DFT results

At the DFT-r2SCAN level, HgTl2PbCl4 [C2/m] shows a volume of 31.1 Å³/atom.
According to r2SCAN+D3(BJ), LiIrO2 [R-3m] has a volume of 9.6 Å³/atom.
At the optB88-vdW level, Sc2BiAs [R-3m] shows a volume of 23.8 Å³/atom.
According to DFT-HSE06, PbHfSe3 [P-1] has a volume of 29.5 Å³/atom.
At the DFT-HSE06 level, B4N2PAs [R3m] (-0.5% axial strain in the [0001] direction) shows a volume of 9.1 Å³/atom.
At the DFT-PBEsol level, KAlO2 [P6_3/mmc] shows a volume of 11.1 Å³/atom. Experimentally, KAlO2 (Pbca) has a volume of 14.35 Å³/atom (diffraction).
According to DFT-PBEsol, Al2PBi [I-42d] has a volume of 25.4 Å³/atom.
At the DFT-PBEsol level, K2TiRuO6 [Amm2] shows a volume of 14.1 Å³/atom.